* cubic Eu3Fe5O12 (Ia-3d, no. 230): HSE shear modulus of a randomly oriented polycrystal 77.3 GPa, isotropic Young's modulus 200 GPa, orientation-averaged Poisson's ratio 0.291, second-order elastic constant C11 266 GPa, second-order elastic constant C12 106 GPa, second-order elastic constant C13 106 GPa; vs measured: shear modulus = 74.5 GPa (garnet, 298 K, Hill average of single-crystal stiffnesses), Young's modulus = 192.6 GPa (garnet, 298 K, Hill average of single-crystal stiffnesses), Poisson's ratio = 0.293 (garnet, 298 K, Hill average of single-crystal stiffnesses), C11 = 251 GPa (garnet), C12 = 107 GPa (garnet)
* chalcopyrite ZnGeP2 (I-42d): r2SCANh (remark: without LO-TO splitting) highest Γ-point phonon frequency 403 cm^-1; vs measured: highest zone-centre phonon = 399 cm⁻¹ (optical phonon spectroscopy)
* orthorhombic perovskite NaMnF3: r2SCANh (remark: in its own antiferromagnetic order) net spin moment 0.00 μB per atom
* rhombohedral MnPSe3 (R-3, no. 148): r²SCAN calculated minimum direct energy gap 1.73 eV; vs measured: band gap = 2.29 eV (295 K, optical transmission)
* SrMgSnSe4 (Fdd2): r2SCAN+rVV10 unit cell dimension a 21.787 Å, lattice parameter b 21.918 Å, c-axis length 13.425 Å; vs measured: a = 21.76, b = 21.858, c = 13.406 Å (293 K, diffraction, on the paper's own axes)
* B1 HfC: r2SCAN+rVV10 cohesive energy E_coh 8.32 eV atom⁻¹; vs measured: cohesive energy = 7.825 eV per atom (B1)
* tetragonal TmAu2 (I4/mmm, no. 139): r2SCAN+D3 average volume per atom 19.6 Å³/atom; vs measured: volume = 19.69 Å³/atom (diffraction)
* tetragonal ErPO4: LDA unit cell dimension a 6.749 Å, c-axis length 5.909 Å; vs measured: a = 6.863, c = 6.007 Å (zircon)
* cubic spinel Ge3N4: GGA-PBEsol shear modulus of a randomly oriented polycrystal 167 GPa, isotropic Young's modulus 405 GPa, orientation-averaged Poisson's ratio 0.211, second-order elastic constant C11 378 GPa, second-order elastic constant C12 161 GPa, second-order elastic constant C13 161 GPa; vs measured: shear modulus = 141 GPa (γ, spinel, nanoindentation)
* c-Zr3N4 (I-43d, no. 220): GGA-PBE heat of formation -1.49 eV atom⁻¹
* cubic EuF2: BEEF-vdW shear modulus of a randomly oriented polycrystal 27.8 GPa, isotropic Young's modulus 72.0 GPa, orientation-averaged Poisson's ratio 0.294, second-order elastic constant C11 103 GPa, second-order elastic constant C12 35.6 GPa, second-order elastic constant C13 35.6 GPa; vs measured: shear modulus = 30.81 GPa (fluorite, 300 K, Hill average, ultrasonic pulse), Poisson's ratio = 0.294 (fluorite, single crystal, 300 K, Hill average of single-crystal constants, ultrasonic pulse), C11 = 107.4 GPa (fluorite, single crystal, 300 K, ultrasonic), C12 = 43.4 GPa (fluorite, single crystal, 300 K, ultrasonic)
* orthorhombic Cs2CuCl4 (Pnma, no. 62): r2SCAN0 net spin moment 0.14 μB per atom; vs measured: Cs2CuCl4 (tetragonal layered, I4/mmm): saturation moment per atom = 0.1557 μB (in the basal plane, 2 K, SQUID magnetization)
* Mn5Si3-type Y5Si3: LAK average volume per atom 25.2 Å³/atom
* Cs2HfF6 (P-3m1): PBE0 average volume per atom 20.5 Å³/atom; vs measured: volume = 19.65 Å³/atom (diffraction)
* BaMn2P2 (I4/mmm): LDA spin moment of manganese 1.11 μB; vs measured: ordered moment = 4.2 μB (ThCr2Si2-type tetragonal, powder, for Mn, neutron diffraction)
* α-Ta5Si3 (I4/mcm): revTPSS average volume per atom 15.6 Å³/atom; vs measured: volume = 15.44 Å³/atom (diffraction)